Computed values

* trigonal Rb2LiCrI6 in P-3m1, No. 164: HSE06 hybrid DFT lattice parameter a 8.110 Å, unit-cell edge length c 7.083 Å, density ρ 4.080 g/cm^3, mean nearest-neighbor separation 2.994 Å, minimum distance between any two atoms 2.754 Å
* tetragonal Ti2VGe2 in P4/mbm, No. 127: r2SCAN meta-GGA lattice parameter a 6.564 Å, unit-cell edge length c 3.546 Å, density ρ 6.344 g/cm^3, mean nearest-neighbor separation 2.524 Å, minimum distance between any two atoms 2.495 Å
* L12 TiPt3 in Pm-3m, Cd substituting for Ti, 1 in 8: r2SCAN meta-GGA lattice parameter a 3.929 Å, doped-site bond distance d_avg, averaged over the 12 nearest neighbours 2.841 Å, per-atom volume change ΔV/V0 0.652 %
* cubic Ba2LaFeO6 in Fm-3m, No. 225, Zr_La defect, 1 in 4: r2SCAN meta-GGA lattice parameter a 8.337 Å, doped-site bond distance d_avg, averaged over the 6 nearest neighbours 2.108 Å
* ZrSnPtSe6 in P3m1: r²SCAN+D3(BJ) lattice parameter a 3.771 Å, unit-cell edge length c 17.76 Å
* tetragonal Y2Pt3AuAl4 in P-4m2, No. 115: r2SCAN meta-GGA lattice parameter a 4.229 Å, unit-cell edge length c 10.40 Å
* BaAu2InSn, thin (100)-oriented layer, about 9 Å thick: DFT (PBEsol) lattice parameter a 4.632 Å, lattice constant b 11.88 Å, mean nearest-neighbor separation 2.893 Å, z_max − z_min of the atomic positions 7.304 Å
* rhombohedral LaFe3B4O12 in R32, No. 155: HSE06 hybrid DFT (remark: not the ground state) lattice parameter a 9.618 Å, unit-cell edge length c 7.685 Å; vs measured: a = 9.592, c = 7.597 Å (diffraction)
* orthorhombic Ca2Cu3O5 in Cmmm, No. 65: r2SCAN meta-GGA lattice parameter a 3.856 Å, lattice constant b 19.05 Å, unit-cell edge length c 3.191 Å, density ρ 4.970 g/cm^3, mean nearest-neighbor separation 2.016 Å, minimum distance between any two atoms 1.878 Å
* orthorhombic GaAl6P4As3 in Imm2, No. 44: r2SCAN meta-GGA lattice parameter a 3.935 Å, lattice constant b 27.54 Å, unit-cell edge length c 5.555 Å
* cubic BaMnAl3 in Pm-3m, No. 221, K_Ba defect, 1 in 8: r2SCAN meta-GGA lattice parameter a 4.751 Å, doped-site bond distance d_avg, averaged over the 12 nearest neighbours 3.292 Å, per-atom volume change ΔV/V0 -0.369 %
* hexagonal ZrCo3B2 in P6/mmm, No. 191, C_B defect, 1 in 12: r2SCAN meta-GGA lattice parameter a 4.829 Å, unit-cell edge length c 3.002 Å, doped-site bond distance d_avg, averaged over the 6 nearest neighbours 1.981 Å, per-atom volume change ΔV/V0 -0.400 %
* 6H-BaFeO3 in P63/mmc, Y substituting for Ba (site 2 of 2), 1 in 6: r2SCAN meta-GGA lattice parameter a 5.607 Å, unit-cell edge length c 13.78 Å, doped-site bond distance d_avg, averaged over the 12 nearest neighbours 2.730 Å, per-atom volume change ΔV/V0 0.138 %
* orthorhombic Zn8SeTe7 in Pmm2, No. 25, Al_Zn defect (site 5 of 6), 1 in 16: r2SCAN meta-GGA lattice parameter a 4.321 Å, lattice constant b 8.611 Å, unit-cell edge length c 12.12 Å, doped-site bond distance d_avg, averaged over the 4 nearest neighbours 2.652 Å, per-atom volume change ΔV/V0 1.319 %
* RuAgSn4 in Fmmm, Bi substituting for Sn, 1 in 16: r2SCAN meta-GGA lattice parameter a 9.500 Å, lattice constant b 9.529 Å, unit-cell edge length c 11.48 Å, doped-site bond distance d_avg, averaged over the 13 nearest neighbours 3.277 Å, per-atom volume change ΔV/V0 1.156 %
* monoclinic palladium sulfate in C2/c, No. 15: DFT (PBEsol) lattice parameter a 7.285 Å, lattice constant b 6.415 Å, unit-cell edge length c 7.584 Å; vs measured: a = 7.84, b = 5.18, c = 7.91 Å (on the paper's own axes)
* Sr6Pt2Pd, thin (10-10)-oriented layer, about 13 Å thick (on the ordered crystal's own axes): DFT (PBEsol) lattice parameter a 7.023 Å, lattice constant b 7.324 Å, mean nearest-neighbor separation 2.932 Å, z_max − z_min of the atomic positions 10.47 Å
* trigonal Hf3TiS2Se6 in P3m1, No. 156, Bi_Se defect (site 4 of 6), 1 in 18: r²SCAN+D3(BJ) lattice parameter a 3.666 Å, unit-cell edge length c 24.55 Å, doped-site bond distance d_avg, averaged over the 3 nearest neighbours 2.998 Å, per-atom volume change ΔV/V0 0.460 %
* monoclinic scandium oxide, Ru_Sc defect (site 2 of 3), 1 in 12: HSE06 hybrid DFT lattice parameter a 13.37 Å, lattice constant b 3.179 Å, unit-cell edge length c 7.943 Å, doped-site bond distance d_avg, averaged over the 6 nearest neighbours 2.114 Å, per-atom volume change ΔV/V0 0.226 %
* rhombohedral NiTeO2 in R-3m, No. 166: r2SCAN meta-GGA lattice parameter a 3.146 Å, unit-cell edge length c 18.49 Å
* orthorhombic CaPtAl in Pnma, No. 62: r2SCAN meta-GGA lattice parameter a 7.135 Å, lattice constant b 4.301 Å, unit-cell edge length c 7.782 Å, density ρ 7.291 g/cm^3, mean nearest-neighbor separation 2.700 Å, minimum distance between any two atoms 2.563 Å; vs measured: a = 7.158, b = 4.285, c = 7.754 Å (293 K, diffraction, on the paper's own axes)
* rhombohedral La2MnNiO6 in R-3, Co substituting for Ni, 1 in 4: r2SCAN meta-GGA lattice parameter a 5.510 Å, unit-cell edge length c 13.19 Å, doped-site bond distance d_avg, averaged over the 6 nearest neighbours 2.017 Å, per-atom volume change ΔV/V0 0.164 %
* monoclinic In5GaAs2Sb4 in Cm, No. 8, Sn_In defect (site 2 of 5), 1 in 15: r2SCAN meta-GGA lattice parameter a 19.54 Å, lattice constant b 4.519 Å, unit-cell edge length c 8.947 Å, doped-site bond distance d_avg, averaged over the 4 nearest neighbours 2.801 Å, per-atom volume change ΔV/V0 0.646 %
* La2PtZn3Ga4 in P-4m2: r2SCAN meta-GGA lattice parameter a 4.293 Å, unit-cell edge length c 10.57 Å